Crystal  Space group  Case  measured  Theory  Mean atomic volume [Å³/atom]
tetragonal Nb2TaRh  #123  -  -  HSE06  16.8
orthorhombic InGaO3  #36  +1.5% [100] uniaxial strain  unstrained InGaO3 (P63/mmc): volume = 11.42 Å³/atom (diffraction)  HSE06+D3(BJ)  12.2
zinc-blende ZnO  -  -  ZnO (P63mc): volume = 11.90 Å³/atom (293 K, diffraction)  PET-OMAD-S (machine-learned potential)  11.8
monoclinic In3AlAsSb3  #8  -  -  r²SCAN  31.9